Computed values

PBE run on ordered Si0.5Ge0.5 (#166) finished: volume = 22.1 Å³ per atom
vdW-DF-cx run on AgAuF4 (I4/mcm), +2% biaxial strain in the (001) plane finished: volume = 15.0 Å³ per atom; vs observed: unstrained AgAuF4 (I4/mcm): volume 15.12 Å³/atom (diffraction)
PBE run on In3NPAs (#156) finished: volume = 23.7 Å³ per atom
MACE-MPA-0 (machine-learned potential) run on ZrO2 (zirconium(IV) oxide) (#29), +1.2% uniaxial strain along [100] finished: volume = 11.9 Å³ per atom; vs observed: unstrained ZrO2 (Pca21): volume 11.28 Å³/atom (diffraction)
PBE run on Ti2CN (#25), -0.8% uniaxial strain along [010] finished: volume = 10.3 Å³ per atom
PBEsol run on NbCd (Pmma), -0.5% biaxial strain in the (001) plane finished: volume = 18.4 Å³ per atom
PBEsol run on VS2 (Imma) finished: volume = 28.3 Å³ per atom
PBE run on GaAl2Sb3 (#156), +2.4% uniaxial strain along [0001] finished: volume = 30.6 Å³ per atom
PBE+D3(BJ) run on ordered W0.75Mo0.25S2 (#44), -3% uniaxial strain along [100] finished: volume = 17.0 Å³ per atom
PBEsol+D3 run on InGaPSb (#46) finished: volume = 26.9 Å³ per atom
PET-MAD-S 1.6 (machine-learned potential) run on HfO2 (hafnium(IV) oxide) (#60) finished: volume = 12.2 Å³ per atom; vs observed: HfO2 (P21/c): volume 11.53 Å³/atom (diffraction)
LDA run on GaSb3Se2Te4 (#8) (remark: doubtful: the cells may differ in a second way, such as a distortion that only some of them made, so their differences needn't come from the stated change) finished: volume = 27.8 Å³ per atom